Computed values

6H-ZnS, at 3 GPa
functional: AM05
volume: 18.7 Å³/atom
expt.: ZnS (8-layer polytype, P63mc) at ambient pressure: volume 19.71 Å³/atom (diffraction)

MnWV$_4$ (I-4m2)
functional: DFT-r2SCAN
density of states within about 0.4 eV of the Fermi level: 0.807 states/eV per atom
spin polarisation near the Fermi level: 40.53 %
highest zone-centre vibration of the computed cell: 428.7 cm⁻¹
largest spin moment on one atom: 3.550 μB
energy of mixing from WV2 and MnV2 in the Fd-3m structure: 40.29 meV/atom

BaC$_2$ (C2/m)
functional: DFT-PBEsol
calculated smallest direct gap: 2.105 eV

Zn$_5$S$_2$Se$_2$Te (R3m), (10-10) plane strained biaxially by +1.5%
functional: DFT-HSE06
calculated smallest direct gap: 1.024 eV
energy relative to the unstrained cell: 3.678 meV/atom
mean in-plane stress, positive in tension: 1.688 GPa

Ta6O (C2/m)
functional: BEEF-vdW
calculated band gap: 0.00 eV

BaGa$_3$Mg (I4mm)
functional: DFT-PBEsol
lowest optical phonon at the zone centre (negative if imaginary): 48.88 cm⁻¹

AsF$_3$ (Pna2$_1$)
functional: HSE06+D3(BJ)
calculated smallest direct gap: 6.874 eV

stannite Cu2ZnGeS4 (I-42m)
functional: DFT-HSE06
formation energy: -0.59 eV/atom

Mo2RhNi (P4/mmm)
functional: DFT-PBEsol
elastic Debye temperature: 475.7 K

K$_2$SO$_3$ (P-3m1)
functional: DFT-r2SCAN
mean electronic relative permittivity: 2.400
long-wavelength refractive index (mean over directions): 1.549
birefringence (extraordinary less ordinary index): -0.034

CsSr$_2$O$_6$I (R-3)
functional: PBEsol+D3(BJ)
elastic Debye temperature: 285.0 K

LaPdNiP2 (I-4m2)
functional: MACE-MPA-0 (machine-learned potential)
formation energy: -0.98 eV/atom